With PBEsol, we obtain for AgCo in P-6m2 a bulk modulus of 157 GPa.

With PET-MAD-S 1.6 (machine-learned potential), we obtain for Ta4Nb4SiCN4 in C222 (-4.5% biaxial strain in the (001) plane) an energy relative to the unstrained cell of 72.18 meV/atom and a mean in-plane stress, positive in tension of -21.33 GPa.

Calculations on CsNaSeO₄ in P3̄m1, No. 164 with PBEsol yield a theoretical band gap of 3.53 eV.

With TPSS, we obtain for La₂ZnMo₃O₁₀ in I4̄m2, No. 119 (constrained to the La₂ZnTi₃O₁₀ lattice) a density of states within about 0.4 eV of the Fermi level of 0.485 states/eV per atom.

Calculations on Ag₂SeP in R3̄m, No. 166 with PBE yield a density of states within about 0.2 eV of the Fermi level of 0.539 states/eV per atom and a mean Fermi velocity of 6.740 10⁵ m/s.

Calculations on Cd₂PCl in P3m1, No. 156 with PET-OMat-S (machine-learned potential) (remark: without LO-TO splitting) yield a highest zone-center phonon of 291 cm-1.

With SevenNet-l3i5 (machine-learned potential), we obtain for kesterite copper nickel tin sulfide ((001)-plane biaxial strain: -1.5%) a volume of 19.3 Å³/atom.

Calculations on cubic barium zirconate ((111)-plane biaxial strain: +1%) with PBE yield a lattice constant a of 4.243 Å, a density of 6.013 g/cm³, a mean distance to the nearest neighbour of 2.294 Å, a shortest distance from Zr to its first shell of neighbours of 2.121 Å, a longest distance from Zr to its first shell of neighbours of 2.121 Å and a strain normal to the (111) plane of -0.679 %. When unstrained BaZrO3 (Pm-3m) is measured, a = 4.19 Å. When unstrained BaZrO3 (cubic perovskite, Pm-3m) is measured, the density is 6.24 g/cm³.

Calculations on Hf2Zr3TaN6 in P3m1 with PET-OMAD-S (machine-learned potential) yield a volume of 11.4 Å³/atom.

With PBE+D3(BJ), we obtain for CdZn3Te4 in Cm (at 12 GPa) an electron effective mass of 0.24 m_e.

With PBEsol, we obtain for GeC₅ in P3m1, No. 156 ((0001)-plane biaxial strain: -1.2%) an electron effective mass of 0.44 m_e.

Calculations on Hg₂Zn₅S₆Te in R3m, No. 160 ((0001)-plane biaxial strain: -1%) with LDA yield a volume of 21.5 Å³/atom.

With PBE, we obtain for a 2D slab of InBCO a theoretical band gap of 0.81 eV.

Calculations on MgMn₂Te₃ in P3̄m1, No. 164 with RPBE yield a largest spin moment on one atom of 4.199 μB.

With PBE, we obtain for a 2D slab of NbMoSe₄ (strained +1.5% along both in-plane axes) a mean distance to the nearest neighbour of 2.574 Å, a height between the outermost atoms of 3.335 Å, a shortest distance from Se to its first shell of neighbours of 2.566 Å and a longest distance from Se to its first shell of neighbours of 2.621 Å.

Calculations on Pb₂GeSiO₈ in Cmm2, No. 35 with LDA (remark: doubtful: it includes the strain energy of another functional's geometry) yield a formation energy of -1.74 eV/atom.

Calculations on K2Te in Fm-3m (+4.5% shear strain between [001] and [110]) with B3PW91 yield a theoretical band gap of 3.55 eV.

Calculations on ordered Ge₀.₅Si₂.₅N₄ in I4̄, No. 82 ((001)-plane biaxial strain: +3%) with GFN1-xTB (tight binding) (remark: doubtful) yield a hole mass (harmonic mean over directions) of 2.607 m_e.

Calculations on Ba2TiVS6 in P-3m1 (+2% biaxial strain in the (0001) plane) with PBE yield a magnetic moment of 0.01 μB/atom.

Calculations on Ba₂SnTiO₆ in P4/mmm, No. 123 ((110)-plane biaxial strain: -0.5%) with PBEsol yield a strain normal to the (110) plane of 0.313 %.

Calculations on GeSi₂N₄ in I4̄2d, No. 122 with LDA yield a volume of 10.1 Å³/atom.

With PBE, we obtain for InAl2P3 in P3m1 (-1% uniaxial strain along [1-100]) a mean transverse strain of 0.257 %.

Calculations on LiNO₃ (lithium nitrate) in R3̄c, No. 167 with GW (G0W0 from PBE) yield a theoretical band gap of 6.75 eV.

Calculations on Pd₂Pt₂GeSi in P6̄m2, No. 187 (constrained to the Pd₂Ni₂GeSi lattice) with PBEsol yield a density of states within about 0.2 eV of the Fermi level of 0.449 states/eV per atom.

Calculations on ordered Mg₀.₅Zn₀.₅O in P3m1, No. 156 (-2% uniaxial strain parallel to [0001]) with PBE yield a lattice constant a of 3.320 Å, a lattice constant c of 5.104 Å, a density of 4.147 g/cm³, a mean distance to the nearest neighbour of 1.993 Å, a shortest distance from O to its first shell of neighbours of 1.984 Å and a longest distance from O to its first shell of neighbours of 2.005 Å.

With LDA, we obtain for WTaNbC₃ in P3m1, No. 156 a formation energy of -0.38 eV/atom.

Calculations on lithium niobate-type zinc metagermanate ((0001)-plane biaxial strain: -2%) with PBEsol yield a hole mass (harmonic mean over directions) of 1.949 m_e, an energy relative to the unstrained cell of 12.12 meV/atom and a mean in-plane stress, positive in tension of -9.997 GPa.

With PBE, we obtain for zinc-blende GaSb in F-43m a bulk modulus of 46 GPa. In experiments on it, the bulk modulus is 56 GPa (polycrystal, 298 K).

With PET-OMat-S (machine-learned potential), we obtain for FeIr₂Ni in P6̄m2, No. 187 (remark: without LO-TO splitting) a highest zone-center phonon of 309 cm-1.

Calculations on RuIr in P3̄m1, No. 164 with PBE yield a density of states within about 0.2 eV of the Fermi level of 0.862 states/eV per atom and a mean Fermi velocity of 5.318 10⁵ m/s.

Calculations on Mg₅ZnO₆ in C2/m, No. 12 with MACE-MPA-0 (machine-learned potential) yield a formation energy of -2.60 eV/atom.

Calculations on CsCl-type cesium auride (+2.4% uniaxial strain parallel to [001]) with LDA yield a volume of 33.6 Å³/atom. As measured, unstrained CsAu (Pm-3m) has a volume of 38.60 Å³/atom (293 K, diffraction).